## B6CoFe2Ni3 (space group Amm2), -0.75% biaxial strain in the (010) plane
GGA-PBEsol results
volume per atom: 7.7 Å³ per atom

## β-gallium(II) selenide (space group P63/mmc)
PBE+D3 results
volume per atom: 25.1 Å³ per atom
lab value: volume = 24.24 Å³/atom (diffraction)

## Co7Pd6Pt (space group P4/mmm), at 12 GPa
GGA-PBEsol results
a: 2.592 Å
lattice parameter c: 25.21 Å
density: 12.22 g/cm^3
mean nearest-neighbor separation: 2.568 Å
min. Co–1NN distance: 2.564 Å
maximum first-shell Co–neighbour separation r_max: 2.592 Å

## MoNbSe4 (space group P-6m2), -1.2% biaxial strain in the (0001) plane
rev-vdW-DF2 results
E_strained − E_unstrained: 4.117 meV atom⁻¹
average in-plane normal stress (+ tensile, − compressive): -2.443 GPa

## BFeNi (space group Ima2)
TPSS results
net spin moment: 0.82 Bohr magnetons per atom

## SrPd2Ga2 (space group I4/mmm)
GGA-PBE results
volume per atom: 20.8 Å³ per atom

## rock salt titanium monocarbide (space group Fm-3m), at 2 GPa
MEAM (force field) results
volume per atom: 10.7 Å³ per atom
lab value: TiC (Fm-3m) at ambient pressure: volume = 10.13 Å³/atom (diffraction)

## GeIn6S (space group P-6m2), at 0.5 GPa
LDA results
density of states within about 0.2 eV of the Fermi energy: 0.392 states/eV per atom

## Al2FeMn (space group P4/mmm), -0.5% uniaxial strain along [100]
GGA-PBE results
density of states within about 0.2 eV of the Fermi energy: 0.774 states/eV per atom
Fermi-surface average of vF: 2.702 10⁵ m/s
spin polarisation near the Fermi level: -59.91 %
highest spin moment of any atom: 2.234 Bohr magnetons

## NbS4W (space group P-6m2), +3% biaxial strain in the (0001) plane, other dimensions held
GFN1-xTB (tight binding) results
density of states within about 0.2 eV of the Fermi energy: 0.797 states/eV per atom
E_strained − E_unstrained: 17.89 meV atom⁻¹
average in-plane normal stress (+ tensile, − compressive): 5.217 GPa

## GaInO6Y2 (space group P-6m2), +3% biaxial strain in the (0001) plane, other dimensions held
HSE06@PBE results
calculated lowest direct bandgap: 3.911 eV

## wurtzite MgO (space group P63mc)
GGA-PBE results
remark: doubtful: it includes the strain energy of another functional's geometry
ΔE relative to P42/mnm: -19.88 meV atom⁻¹

## Ge3Si (space group P-4m2), -3% biaxial strain in the (100) plane
rVV10 results
calculated bandgap energy: 0.00 eV

## alpha-manganese monosulfide
GGA-PBE results
remark: not the ground state
density: 4.385 g/cm^3
mean nearest-neighbor separation: 2.544 Å
a: 5.089 Å
avg. NN distance at the Mn site (6 neighbors): 2.544 Å
lab value: density = 4.0546 g/cm³ (rock salt, 298 K, X-ray density), a = 5.224 Å (face-centred cubic)

## boron nitride (space group P-6m2)
GFN1-xTB (tight binding) results
remark: without LO-TO splitting
highest phonon wavenumber at q = 0 (without LO–TO splitting): 1255 cm-1
lab value: BN (hexagonal, AA' stacking, P63/mmc): highest zone-centre phonon = 1367 cm⁻¹ (infrared spectroscopy)

## MoN3Ti2 (space group Immm)
LAK results
density of states within about 0.2 eV of the Fermi energy: 0.413 states/eV per atom

## Cl4LaNd, sheet
GGA-PBEsol results
E_vac − EF: 3.86 eV

## HfSi3Ti2 (space group Cmmm), at 4 GPa
GGA-PBEsol results
volume per atom: 14.7 Å³ per atom

## AuInMnZr (space group P4mm)
PET-OMat-S (machine-learned potential) results
remark: without LO-TO splitting
highest phonon wavenumber at q = 0 (without LO–TO splitting): 181 cm-1

## TiSiC2 (space group P3m1), +1.6% biaxial strain in the (0001) plane
GGA-PBEsol results
εzz (z normal to the (0001) plane): -1.370 %

## NiPV (space group F-43m), +1.2% shear strain between [001] and [110]
GGA-PBE results
net spin moment: 0.59 Bohr magnetons per atom

## hafnium(IV) selenide, sheet, +4% biaxial strain in its plane
MACE-MPA-0 (machine-learned potential) results
E_strained − E_unstrained: 29.39 meV atom⁻¹
mean in-plane stress (σxx + σyy)/2 (negative in compression): 2.626 N/m

## S3Se3Te2Zn8 (space group P3m1)
PET-OMat-S (machine-learned potential) results
remark: without LO-TO splitting
highest phonon wavenumber at q = 0 (without LO–TO splitting): 311 cm-1

## InLa2Ni2 (space group P4/mbm), +1.5% shear strain between [110] and [001]
GGA-PBEsol results
density of states within about 0.2 eV of the Fermi energy: 0.661 states/eV per atom
E_strained − E_unstrained: 0.624 meV atom⁻¹
shear stress τ: 0.618 GPa

## HfTa2Nb2C5 (space group Imm2), +2% biaxial strain in the (001) plane
LDA results
density of states within about 0.2 eV of the Fermi energy: 0.312 states/eV per atom

## BaCs2I6Pb (space group P4/mmm)
LDA results
calculated bandgap energy: 1.87 eV

## BaSSnTe (space group Pmm2), on the lattice of BaNiSTe
GGA-PBEsol results
mean nearest-neighbor separation: 2.648 Å
avg. NN distance at the Sn site (5 neighbors): 2.673 Å

## cubic double perovskite barium ferromolybdate
GGA-PBEsol results
density of states within about 0.2 eV of the Fermi energy: 0.187 states/eV per atom
spin polarisation near the Fermi level: -100 %
highest spin moment of any atom: 3.658 Bohr magnetons
lab value: ordered moment = 4.1 μB (for Fe, 10 K, neutron powder diffraction)

## AlSnSr (space group P-6m2), on the lattice of SrAlGe
AM05 results
density of states within about 0.2 eV of the Fermi energy: 0.386 states/eV per atom
Fermi-surface average of vF: 6.222 10⁵ m/s

## SSeSn2 (space group Pmc21)
rVV10 results
compression modulus: 30 GPa

## W2SSe3 (space group P-6m2), P-6m2 order with 15% unlike pairs
PBE+D3(BJ) results
volume per atom: 19.2 Å³ per atom

## Na2Sb4O11 (space group R-3c), +2% biaxial strain in the (10-10) plane
PET-OMat-S+D3(BJ) (machine-learned potential) results
E_strained − E_unstrained: 6.591 meV atom⁻¹
average in-plane normal stress (+ tensile, − compressive): 4.307 GPa